Calculated properties

Q: What does r²SCAN give for bct Sn in I4/mmm?
A: The DOS within ~0.4 eV of E_F is 0.508 states/eV per atom.

Q: What does GGA-PBEsol give for beta-cristobalite SiO2 in I-42d (-1.5% biaxial strain parallel to (001))?
A: The elastic stiffness coefficient c33 is 88.52 GPa, the elastic stiffness coefficient c44 is 22.94 GPa, the strain energy is 0.991 meV/atom, the mean in-plane stress σ_∥ (positive = tensile) is -0.575 GPa, the ν_VRH is 0.076 and the longitudinal sound velocity v_l (polycrystalline) is 5.322 km s⁻¹.
As measured, unstrained SiO2 (amorphous) has a Poisson's ratio of 0.17 (glass). As measured, unstrained SiO2 (amorphous, fused quartz) has a longitudinal speed of sound of 5.96 km/s (isotropic glass).

Task: estimate the GGA-PBEsol result for rock-salt HfN in Fm-3m.
Answer: DOS within ~0.2 eV of E_F 0.303 states/eV per atom, mean Fermi velocity ⟨v_F⟩ 10.95 10⁵ m/s, Drude plasma energy ħω_p averaged over directions 9.319 eV and bulk resistivity × MFP, directional mean 6.507 10⁻¹⁶ Ω m²
When HfN (Fm-3m) is measured, the plasma energy is 8.09 eV (film, 295 K, Drude-Lorentz fit to published optical spectra).

Task: estimate the GGA-PBE result for CsCl-type CsBr (at a pressure of 2 GPa).
Answer: hole effective mass (harmonic mean over directions) 0.925 m_0

Q: What does r²SCAN give for L12 LaSn3 in Pm-3m?
A: The E_f is -0.56 eV per atom.
Measurements on it find a formation enthalpy of -253.6 kJ/mol, or -0.6571 eV/atom.

Q: What does EAM (force field) give for Cu in Fm-3m (-1.6% biaxial strain parallel to (001))?
A: The strain energy is 2.405 meV/atom and the mean in-plane stress σ_∥ (positive = tensile) is -2.131 GPa.

Task: estimate the GGA-PBEsol result for Ti2AlC MAX phase (+2% biaxial strain parallel to (0001)).
Answer: e-ph resistivity at room temperature (I ∥ ab) 9.111 uOhm cm, ρ_c (phonon-limited, 300 K) 35.68 uOhm cm, λ_ep 0.158 and electronic mean free path at room temperature 15.00 nm
Experiment gives unstrained Ti2AlC (P63/mmc) a resistivity of 39 μΩ cm (300 K) and a resistivity of 36 μΩ cm (295 K).

Task: estimate the GGA-PBEsol result for CaScGeH in P-6m2.
Answer: mean atomic volume 18.8 Å3/atom

Q: What does LDA give for Ta3Mo in Fm-3m?
A: The mean atomic volume is 16.5 Å3/atom.

Q: What does HSE give for zircon-type LuVO4 in I41/amd?
A: The computed direct band gap is 4.452 eV.
As measured, LuVO4 (I41/amd) has a band gap of 3.8 eV (single crystal).

Task: estimate the r²SCAN result for TiNb in Pm-3m.
Answer: E_f 0.10 eV per atom

Task: estimate the PET-OMat-S+D3(BJ) (machine-learned potential) result for K2Te in Fm-3m ([001] axis strained uniaxially by +1%).
Answer: mean atomic volume 44.3 Å3/atom
Experiment gives unstrained K2Te (Fm-3m) a volume of 45.15 Å³/atom (diffraction).

Task: estimate the r²SCAN result for ZrTaAl2 in P4/mmm.
Answer: B_0 136 GPa

Q: What does GGA-PBEsol give for vacancy-ordered double perovskite Cs2SnCl6 (-1% biaxial strain parallel to (001))?
A: The lowest Γ-point phonon frequency excluding acoustic modes (imaginary reported as negative) is 45.98 1/cm.

Task: estimate the GGA-PBEsol result for wurtzite AlN (+1% biaxial strain parallel to (0001)).
Answer: electron effective mass 0.29 m_0

Q: What does LDA give for VW3N4 in P-6m2?
A: The computed bandgap energy is 0.00 eV.

Task: estimate the GGA-PBEsol result for InAl2N3 in I-4m2.
Answer: elastic stiffness coefficient c33 233.9 GPa, elastic stiffness coefficient c44 122.5 GPa, ν_VRH 0.288, Vickers hardness (empirical model) 13.24 GPa, longitudinal sound velocity v_l (polycrystalline) 7.771 km s⁻¹ and transverse acoustic velocity v_T in polycrystalline form 4.239 km s⁻¹

Q: What does PET-OMAD-S (machine-learned potential) give for Ga2SbP in P-4m2?
A: The transverse acoustic velocity v_T in polycrystalline form is 2.597 km s⁻¹ and the elastic-constant Debye temperature T_D is 298.0 K.

Task: estimate the PET-OMAD-S (machine-learned potential) result for rutile ZnF2 in P42/mnm.
Answer: largest normal-mode wavenumber at the simulation cell's Brillouin-zone center 501.4 1/cm

Q: What does GGA-PBEsol give for LiZnN in F-43m (-1.5% biaxial strain parallel to (111))?
A: The strain energy is 3.780 meV/atom and the mean in-plane stress σ_∥ (positive = tensile) is -4.069 GPa.

Task: estimate the GLLB-SC result for Mg3NF3 in Pm-3m (+1.2% biaxial strain parallel to (111)).
Answer: computed bandgap energy 6.91 eV

Q: What does vdW-DF2 give for TaNi3 in I4/mmm (using the TaGa3 cell parameters)?
A: The magnetic moment is 0.00 μB per atom.

Q: What does GGA-PBEsol give for YSi2 in P6/mmm?
A: The mean atomic volume is 18.6 Å3/atom.
In experiments on YSi2 (P6/mmm), the volume is 17.71 Å³/atom (diffraction).

Task: estimate the GGA-PBEsol result for RuO2 in P42/mnm (+3% biaxial strain parallel to (001)).
Answer: out-of-plane (c-axis) ρλ product 10.21 10⁻¹⁶ Ω m², strain energy 22.25 meV/atom and mean in-plane stress σ_∥ (positive = tensile) 10.51 GPa

Q: What does GGA-PBEsol give for cubic SrF2 (-0.8% biaxial strain parallel to (001))?
A: The density is 4.393 g/cm³, the mean NN distance is 2.489 Å, the shortest center-to-vertex distance in the Sr coordination polyhedron is 2.489 Å, the maximum first-shell Sr–neighbour separation r_max is 2.489 Å and the lattice strain Δd/d_0 of the (001) planes is 0.611 %.
In experiments on unstrained SrF2 (Fm-3m), the density is 4.24 g/cm³ (theoretical full density).

Task: estimate the PET-OMat-S (machine-learned potential) result for Li2ZnGe in F-43m.
Answer: Voigt–Reuss–Hill shear modulus 33.89 GPa, Young's modulus (Voigt–Reuss–Hill average) 83.01 GPa, elastic stiffness coefficient c11 73.30 GPa, elastic stiffness coefficient c12 38.74 GPa, elastic stiffness coefficient c44 53.07 GPa and ν_VRH 0.225

Q: What does r²SCAN give for LiAg in P4/mmm (periodic 3/3 multilayer) (remark: doubtful)?
A: The DOS within ~0.4 eV of E_F is 0.287 states/eV per atom.

Task: estimate the AM05 result for fluorite-type PtAl2 in Fm-3m.
Answer: computed bandgap energy 0.00 eV
Measurements on PtAl2 (Fm-3m) find a band gap of 0 eV (a metal, no gap).

Q: What does GGA-PBEsol give for B3 AlAs?
A: The ν_VRH is 0.270, the longitudinal sound velocity v_l (polycrystalline) is 5.814 km s⁻¹, the transverse acoustic velocity v_T in polycrystalline form is 3.266 km s⁻¹ and the elastic-constant Debye temperature T_D is 380.9 K.
As measured, AlAs (F-43m) has a Poisson's ratio of 0.27, a longitudinal speed of sound of 5.7 km/s (approximate, derived from GaAs/AlAs superlattice line frequencies with elastic model, along growth axis, Raman folded acoustic phonons) and a Debye temperature of 417 K (cubic, 300 K).

Q: What does revPBE give for MgZnSe2 in P3m1?
A: The elastic stiffness coefficient c13 is 29.31 GPa, the elastic stiffness coefficient c33 is 78.88 GPa, the elastic stiffness coefficient c44 is 16.06 GPa, the ν_VRH is 0.323, the longitudinal sound velocity v_l (polycrystalline) is 4.253 km s⁻¹ and the transverse acoustic velocity v_T in polycrystalline form is 2.173 km s⁻¹.

Q: What does GGA-PBEsol give for rock-salt TiC in Fm-3m (+1.2% biaxial strain parallel to (001))?
A: The room-temperature resistivity is 13.5 uOhm cm.
Experimentally, unstrained TiC (Fm-3m) has a resistivity of 50 μΩ cm (293 K, density 4.5 g/cm3).

Q: What does GGA-PBEsol give for C15 YAl2?
A: The room-temperature resistivity is 35.6 uOhm cm.